DFT results

We ran PBE+D3(BJ) on ordered Zr0.5Ti0.5Cl4 (space group P2) ((001)-plane biaxial strain: +1%) and found that its theoretical lowest direct bandgap is 2.496 eV.

We ran PBE on Al4GaIn2P7 (space group Imm2) ((001)-plane biaxial strain: +0.5%) and found that its theoretical lowest direct bandgap is 1.381 eV.

We ran PBEsol on magnesium hafnate (MgHfO3) (space group R3c) and found that its theoretical lowest direct bandgap is 5.133 eV.

We ran vdW-DF on Mg2AsCl (space group R3m) (remark: doubtful: the gap is so narrow that the bands may be crossed or inverted) and found that its theoretical lowest direct bandgap is 0.046 eV.

When Na2K2OI2 (space group I4/mmm) (under biaxial strain of +3.6% in the (001) plane, other dimensions fixed) is calculated with vdW-DF-C09, the theoretical lowest direct bandgap is 1.427 eV.

When Ag3BiO3 (space group R3c) is calculated with HSE06@PBE, the theoretical lowest direct bandgap is 2.753 eV.

When WMoS2Se2 (space group P3m1) is calculated with PBE+D3(BJ), the theoretical lowest direct bandgap is 1.453 eV. Experimentally, WMoS2Se2 (alloy, P63/mmc) has an optical gap of 1.74 eV (nanostructure, UV-Vis absorbance).

When ordered Sn0.0625Ge0.0625Si0.875 (space group Amm2) is calculated with HSE06@PBE, the theoretical lowest direct bandgap is 1.209 eV.

When ordered Rb0.5Li0.5SnCl3 (space group P4/mmm) (under 3 GPa pressure) is calculated with HSE06@PBE, the theoretical lowest direct bandgap is 0.831 eV.

We ran GW (G₀W₀@LDA) on wurtzite gallium phosphide (space group P63mc) and found that its theoretical lowest direct bandgap is 1.962 eV. When GaP (P63mc) is measured, the band gap is 2.19 eV (nanostructure, film, 10 K, photoluminescence excitation).

When WSnO5 (space group Cc) is calculated with HSE06@PBE, the theoretical lowest direct bandgap is 3.514 eV.

When ordered In1.5Ga0.5O3 (space group R3) ((0001)-plane biaxial strain: -0.75%) is calculated with PBEsol, the theoretical lowest direct bandgap is 1.522 eV.

We ran PBE on ordered PbGe0.5Si0.5O4 (space group Cmm2) (fixed Sn2GeSiO8 cell) and found that its theoretical lowest direct bandgap is 0.264 eV.

We ran PBE0 on BaFCl (space group P4/nmm) and found that its theoretical lowest direct bandgap is 7.551 eV.

When MgCdF4 (space group Cmmm) is calculated with GW (G₀W₀@PBE), the theoretical lowest direct bandgap is 7.847 eV.

We ran HSE06@PBE on Al2GaYN4 (space group P-42m) (under uniaxial strain of +0.5% in the [001] direction) and found that its theoretical lowest direct bandgap is 3.791 eV.

When 4H-SiC (space group P63mc) (at 10 GPa) is calculated with GW (G₀W₀@PBEsol), the theoretical lowest direct bandgap is 4.375 eV. As measured, SiC (cubic, F-43m) at ambient pressure has a smallest direct gap of 6.0 eV (300 K).

When SnZnO2 (space group P4mm) is calculated with HSE06@PBE, the theoretical lowest direct bandgap is 2.498 eV.

We ran PBE0@PBE on AlIn2P2As (space group Imm2) (fixed In2GaP2As cell) and found that its theoretical lowest direct bandgap is 2.427 eV.

When ordered GaSe0.875S0.125 (space group P3m1) ((0001)-plane biaxial strain: +1%) is calculated with PBE+D3(BJ), the theoretical lowest direct bandgap is 0.587 eV.

We ran HSE06 on PbCdCs2Br6 (space group Fm-3m) ((001)-plane biaxial strain: +2%) and found that its theoretical lowest direct bandgap is 3.470 eV.

When cubic ZrO2 (space group Fm-3m) is calculated with GW (G₀W₀@PBE), the theoretical lowest direct bandgap is 5.056 eV. When ZrO2 (monoclinic, P21/c) is measured, the smallest direct gap is 5.3 eV (electron energy loss spectroscopy).

We ran HSE06 on a freestanding sheet of BiSbSeTe2 and found that its theoretical lowest direct bandgap is 1.375 eV.

When rock salt sodium bromide (under uniaxial strain of +1% in the [001] direction) is calculated with PBE0@PBE, the theoretical lowest direct bandgap is 5.937 eV. Experiment gives unstrained NaBr (Fm-3m) a band gap of 7.1 eV.